Computed values

AlInSb<sub>2</sub> (P3m1, #156), +0.75% strain applied along the [11-20] axis by PET-MAD-S 1.6 (machine-learned potential) → atomic volume 32.2 Å^3/atom
NbVK<sub>2</sub>O<sub>6</sub> (Fm-3m, #225) by DFT-PBEsol → atomic volume 11.7 Å^3/atom
Ag<sub>2</sub>SrSi<sub>2</sub> (I4/mmm, #139), (001) biaxial strain, ε = +2% by RPBE → DOS within ~0.2 eV of E<sub>F</sub> 0.316 states/eV per atom
Al2AsSb (P3m1) by DFT-PBEsol (remark: without LO-TO splitting) → highest-frequency Γ mode without LO–TO splitting 354 1/cm
Zn<sub>2</sub>Cd<sub>4</sub>S<sub>5</sub>Te (P3m1, #156), P = 2 GPa by PBEsol+D3 → computed lowest direct bandgap 0.424 eV
LiCNS (P6<sub>3</sub>mc, #186) by PET-MAD-S 1.6 (machine-learned potential) → atomic volume 20.5 Å^3/atom
Bi2S3, sheet, +2% biaxial strain in its plane by WC → computed E<sub>gap</sub> 0.84 eV
NiPdCo<sub>2</sub> (Cmmm, #65) by revTPSS (remark: doubtful: it includes the strain energy of another functional's geometry) → E<sub>form</sub> 0.08 eV per atom
AgNa<sub>2</sub>KO<sub>2</sub> (I4mm, #107) by PBEsol+D4 → atomic volume 17.9 Å^3/atom
BiGaO3 (R3c) by DFT-PBEsol → atomic volume 12.1 Å^3/atom
Ru<sub>2</sub>SnBaO<sub>6</sub> (Imm2, #44) by HSEsol → computed E<sub>gap</sub> 0.00 eV
AlScIn<sub>4</sub>N<sub>6</sub> (P3m1, #156), P = 10 GPa by DFT-PBEsol → atomic volume 13.6 Å^3/atom
CoTiZrSi<sub>2</sub> (I-4m2, #119) by DFT-PBE → computed E<sub>gap</sub> 0.00 eV
orthorhombic Ba<sub>2</sub>SiO<sub>4</sub> (Pnma, #62) by r2SCAN+D3(BJ) → m<sub>e</sub>* 0.69 m0
Al<sub>5</sub>In<sub>2</sub>P<sub>7</sub> (R3m, #160) by PET-OMAD-S (machine-learned potential) → softest optical mode frequency at q = 0 (negative if unstable) 36.29 1/cm
AlAgO<sub>2</sub> (R-3m, #166) by DFT-PBEsol → density 6.676 g cm⁻³, average distance from each atom to its closest neighbor 2.079 Å, cell length a 2.859 Å, c 17.59 Å, mean distance between the silver site and the 12 closest atoms 2.707 Å; vs measured: a = 2.887, c = 18.316 Å (3-layer polytype, powder XRD)